Computed values

Within GW (G0W0 from HSE06), MgO (space group Fm-3m) (+1% uniaxial strain along [001]) is found to have a calculated band gap of 8.10 eV. When unstrained MgO (rocksalt, Fm-3m) is measured, the band gap is 7.77 eV (300 K). HfN2O6F2 (space group P-3m1) was studied in SevenNet-l3i5+D3(BJ) (machine-learned potential) (remark: doubtful: it relaxed to a cell whose proportions differ from the given one's by over 8%), where its lowest zone-center optical phonon frequency (negative if imaginary) equals -82.76 cm⁻¹. ordered K0.5Na0.5BaBr3 (space group R3, No. 146) (biaxially strained by +1.5% in the (0001) plane, cell otherwise fixed) was studied in PBEsol, where its calculated band gap equals 4.42 eV. Within HISS, SnPtCa (space group P4/nmm, No. 129) is found to have a lowest zone-center optical phonon frequency (negative if imaginary) of -34.34 cm⁻¹. Within r2SCAN, Sr2Ir2ZnCd3 (space group Pm) is found to have a mean density of states in a window of roughly ±0.4 eV centred on EF of 0.470 states/eV per atom, a max. Γ phonon freq. (computed cell) of 198.9 cm⁻¹ and a mixing energy relative to SrIrZn2 and SrIrCd2 in the R3m structure of 1.494 meV per atom. Within PBEsol, SrCa3S4 (space group P4/mmm) (+1.5% uniaxial strain along [110]) is found to have an elastic strain energy of 1.964 meV per atom and a σ (uniaxial, tension positive) of 1.735 GPa. BaCaLaNbO6 (space group Cm) was studied in r2SCAN+D3(BJ)-ATM (remark: doubtful: the cell and its end members may not have kept one structure), where its mixing energy relative to Ba2LaNbO6 and Ca2LaNbO6 in the C2/m structure equals 15.25 meV per atom. silicon diselenide (space group P-3m1, No. 164) was studied in vdW-DF3-opt2, where its volume equals 21.6 Å3/atom. In the lab, SiSe2 (Ibam) shows a volume of 28.25 Å³/atom (diffraction). Within SOGGA, SnSrN2 (space group I-42d, No. 122) is found to have a calculated band gap of 1.11 eV. Within PBEsol, InNiPdZn (space group F-43m, No. 216) is found to have a lowest zone-center optical phonon frequency (negative if imaginary) of 125.5 cm⁻¹. Ca2BaAs2 (space group P-3m1, No. 164) was studied in PET-OMAD-S (machine-learned potential), where its compression modulus equals 36 GPa. gallium(III) telluride (space group Cc, No. 9) was studied in LDA, where its volume equals 29.4 Å3/atom. Within PBEsol, ordered Sn0.125Si0.875 (space group Cm, No. 8) is found to have a lowest zone-center optical phonon frequency (negative if imaginary) of 65.87 cm⁻¹. Mg4IrCu (space group I422) (at 10 GPa) was studied in HSE06, where its volume equals 16.2 Å3/atom. SnNiF6 (space group R-3, No. 148) (under 10 GPa pressure) was studied in HSE06, where its volume equals 11.2 Å3/atom. Experimentally, SnNiF6 (R-3) at ambient pressure has a volume of 13.18 Å³/atom (diffraction). TaMoNiAl (space group F-43m) was studied in RPA@r2SCAN, where its E_f equals -0.14 eV per atom. SrB2PtO6 (space group R-3, No. 148) (under 2 GPa pressure) was studied in r2SCAN, where its calculated band gap equals 2.74 eV. Within SevenNet-0 (machine-learned potential), Zn3NbTi2 (space group P4/mmm, No. 123) (remark: without LO-TO splitting) is found to have a highest Γ-point phonon frequency of 241 cm⁻¹. Within PBEsol, sodium bismuth fluoride (space group P4/mmm, No. 123) is found to have a me* of 0.50 m_e. Cu3Ta (space group Fm-3m, No. 225) was studied in PBEsol, where its volume equals 12.9 Å3/atom. Within LDA, MoGeO2 (space group C2/m, No. 12) (ε_biax = -3% in the (010) plane) is found to have a volume of 11.0 Å3/atom. ordered W0.5Mo0.5O3 (space group R3m, No. 160) (under 8 GPa pressure) was studied in MACE-MPA-0 (machine-learned potential) (remark: without LO-TO splitting), where its highest Γ-point phonon frequency equals 1076 cm⁻¹. K6S2Se (space group I4/mmm, No. 139) was studied in PET-OMat-S (machine-learned potential), where its volume equals 36.1 Å3/atom. Within PET-OMat-S+D3(BJ) (machine-learned potential), GaZnCuSe3 (space group Cm, No. 8) is found to have a volume of 22.1 Å3/atom. Within HISS, Al6PdCa (space group P4/mmm, No. 123) (ε_biax = -1.6% in the (001) plane) is found to have a mean density of states in a window of roughly ±0.2 eV centred on EF of 0.246 states/eV per atom and an average in-plane normal stress (+ tensile, − compressive) of -1.580 GPa. Within vdW-DF-cx, In5PN2Sb2 (space group C2/m, No. 12) is found to have a volume of 20.7 Å3/atom. Within PET-OMAD-S (machine-learned potential), Nb2Mg2O7 (space group C2/m, No. 12) is found to have a lowest zone-center optical phonon frequency (negative if imaginary) of 11.06 cm⁻¹. Within r2SCAN, ordered Cd0.5Hg0.5S (space group P-4m2, No. 115) is found to have a density of 6.068 g/cc, an average nearest-neighbor distance of 2.553 Å, a mean nearest-neighbour (NN) distance of cadmium for a coordination number of 4 of 2.548 Å and a mean nearest-neighbour (NN) distance of mercury for a coordination number of 4 of 2.571 Å. GaSc2N3 (space group I4/mmm, No. 139) (under 9 GPa pressure) was studied in M11, where its calculated band gap equals 6.89 eV. Within LDA, TiZrHfS6 (space group P3m1, No. 156) (remark: doubtful: it includes the strain energy of another functional's geometry) is found to have an E_f of -1.59 eV per atom. wurtzite aluminum antimonide was studied in PET-MAD-S 1.6 (machine-learned potential), where its E_f equals -0.26 eV per atom. In experiments on AlSb (F-43m), the formation enthalpy is -50.4 kJ/mol. Within r2SCAN+rVV10, Ta2Nb3Mn (space group R-3m) is found to have an E_f of 0.08 eV per atom.